DFT results

When the (11-20) surface of MgZnO2 (P3m1) (4.9 Å film) is calculated with LDA, the ionization energy is 5.82 eV.
We ran PBEsol on Bi(Sr) in Sr2ZrSnO6 (I4/m, tetragonal) (1 out of 6) and found that its lattice constant a is 5.710 Å, its lattice constant c is 8.294 Å, its mean distance from the doped site to its 8 nearest neighbours is 2.728 Å and its change in volume per atom is 0.097 %.
When ScAlO3 (R3c, rhombohedral) is calculated with PBE, the mean electronic relative permittivity is 4.208, the long-wavelength refractive index (mean over directions) is 2.051 and the birefringence (extraordinary less ordinary index) is -0.061.
When Si4GeC3 (P-43m, cubic) is calculated with SCAN (remark: doubtful), the density of states within about 0.4 eV of the Fermi level is 0.092 states/eV per atom.
When Pt3PdSi2 (C222, orthorhombic) is calculated with revTPSS, the density of states within about 0.4 eV of the Fermi level is 0.309 states/eV per atom.
We ran PET-MAD-S 1.6+D3(BJ) (machine-learned potential) on an ultrathin sheet of AsSbSTe2 (R3m, rhombohedral) (thickness of 3 layers) and found that its cleavage energy is 0.39 J/m2.
When neutral V(O) (site 2 of 3) in ordered Ba0.5Sr0.5NbO3 (P4/mmm, tetragonal) (relative to the pure elements, supercell of 30 atoms) is calculated with PBE (remark: doubtful: it includes the strain energy of another functional's geometry), the defect formation energy is 5.84 eV.
We ran PBE on the (0 0 1) surface of delta′-Ti2N (8.9-Å-thick slab) and found that its density of states within about 0.2 eV of the Fermi level is 0.590 states/eV per atom.
We ran PBE on Cl(O) (site 2 of 3) in thortveitite-type Cd2As2O7 (1 out of 21) and found that its calculated widest gap near the Fermi level is 1.311 eV and its calculated gap between filled and empty levels is 0.000 eV.
We ran PET-OMat-S (machine-learned potential) on the (1 1 0) surface of RuFe2Ni (P4/mmm, tetragonal) (8.4-Å-thick slab) and found that its surface energy is 2.06 J/m2.
We ran SevenNet-l3i5 (machine-learned potential) on ordered Ba0.5Sr0.5Zr0.5Ti0.5O3 (F-43m, cubic) and found that its shear modulus (Hill average) is 79.92 GPa, its Young's modulus (Hill average) is 205.3 GPa, its highest zone-centre vibration of the computed cell is 788.9 cm⁻¹, its Poisson's ratio (Hill average) is 0.284, its longitudinal speed of sound in a polycrystal is 6.930 km/s and its transverse speed of sound in a polycrystal is 3.805 km/s.
We ran LDA on Cd2SSe (P3m1) and found that its calculated band gap is 0.38 eV.
When neutral V(As) (site 1 of 5) in ordered In0.4Al0.6As (Cm, monoclinic) (relative to the pure elements, supercell of 30 atoms) is calculated with PBE (remark: doubtful: it includes the strain energy of another functional's geometry), the defect formation energy is 3.67 eV.
When the (1 1 0) surface of Ca2Ti2MnO8 (C2/m, monoclinic) (15.6-Å-thick slab) is calculated with B3LYP, the ionization energy is 7.08 eV.
When the (111) surface of FeCo3 (Pm-3m) (6.0 Å film) is calculated with r2SCAN, the mean distance to the nearest neighbour is 2.462 Å, the distance between the film's outermost nuclei is 4.013 Å and the shortest distance between two atoms is 2.460 Å.
When the (10-10) surface of CuSe (P63/mmc) (10.1 Å film) is calculated with PBE, the work function is 5.43 eV.
When AlB2N3 (Cmc21) is calculated with PBEsol, the static permittivity is 9.0.
When HgSe (F-43m) is measured, the ionisation energy is 5.8 eV (photoelectric threshold). When the (1 1 0) surface of tiemannite (HgSe) (19.9-Å-thick slab) is calculated with PBE, the ionization energy is 5.28 eV.
When Sb(Te) (next to 3 Pt) in HfPtSe2Te2 (P3m1, trigonal) (1 out of 8) is calculated with PET-OMat-S (machine-learned potential) (remark: doubtful: it includes the strain energy of another functional's geometry), the substitution energy is 0.44 eV.
We ran PET-OMat-S (machine-learned potential) on VGaSb (P3_112, trigonal) and found that its bulk modulus is 125 GPa.
We ran TPSS on TaNbN (P31m) and found that its density of states within about 0.4 eV of the Fermi level is 0.384 states/eV per atom.
We ran PET-OMat-S+D3(BJ) (machine-learned potential) on ordered AsSbSe1.25S0.25Te1.5 (P-1, triclinic) and found that its energy of formation is -0.13 eV/atom.
When O(N) in In3NPAs (P3m1, trigonal) (dopant: O, 25%) is calculated with PBEsol, the density of states within about 0.4 eV of the Fermi level is 0.122 states/eV per atom.
We ran TPSS on P(C) (site 3 of 4) in Ta5NbC6 (P2/m, monoclinic) (dopant: P, 16.7%) and found that its density of states within about 0.4 eV of the Fermi level is 0.389 states/eV per atom.
We ran PBEsol on Ti2MoNiSi4 (Pm, monoclinic) and found that its volume is 13.9 Å³/atom.
We ran r2SCAN on the (11-20) surface of ordered Sn0.5Ge0.5 (P6_3/mmc, hexagonal) (4.1-Å-thick slab) and found that its density of states within about 0.2 eV of the Fermi level is 0.531 states/eV per atom.
When the (11-20) surface of TiTaC (P3m1) (6.1 Å film) is calculated with PBEsol, the surface energy is 3.32 J/m2.
When Al(In) (5-fold site) in In2S3 (P6_1, hexagonal) (1 out of 12) is calculated with PBEsol, the substitution energy is -1.12 eV.
As measured, K2PdC2 (P-3m1) has an optical gap of 2.55 eV (at the absorption edge's inflection point, at an unstated temperature, by diffuse reflectance, on a powder). When neutral V(C) in K2PdC2 (P-3m1, trigonal) (30-atom supercell) is calculated with PBE0@PBE, the calculated widest gap near the Fermi level is 2.510 eV, the calculated gap between filled and empty levels is 2.510 eV, the net spin moment of the cell is 2 μB and the largest spin moment on one atom is 0.383 μB.
When the (11-20) surface of ordered Cd0.5Mg0.5S0.5Se0.5 (R3m, rhombohedral) (8.3-Å-thick slab) is calculated with HSE06@PBE, the calculated band gap is 3.02 eV.
When Y6Fe3Cu (P-3) is calculated with PBEsol, the largest spin moment on one atom is 0.846 μB and the energy of mixing from Y3Cu2 and Y3Fe2 in the P63/m structure is 58.6 meV/atom.
We ran PBEsol on the (11-20) surface of Zn4S3Se (P3m1) (5.7 Å film) and found that its mean distance to the nearest neighbour is 2.282 Å, its distance between the film's outermost nuclei is 4.386 Å and its shortest distance between two atoms is 2.237 Å.